DFT results

| formula | space group | system | measured | functional | remark | result |
|---|---|---|---|---|---|---|
| In$_2$PBi | #160 | - | - | LAK | doubtful: it includes the strain energy of another functional's geometry | E$_f$ -0.2 eV/atom |
| HgZnPd$_4$Ca$_4$ | #12 | - | - | HSEsol+SOC | - | computed electronic band gap 0.0 eV |
| Ba3V2O8 | R-3m | - | band gap = 3.8 eV (powder, diffuse reflectance) | DD-r2SCANH | - | computed electronic band gap 6.7 eV |
| HgAg$_2$Br$_2$I$_2$ | #1 | (010) biaxial strain, ε$_∥$ = +1.5%, ε$_⊥$ = 0 | - | GFN1-xTB (tight binding) | - | computed smallest direct gap 3.158 eV |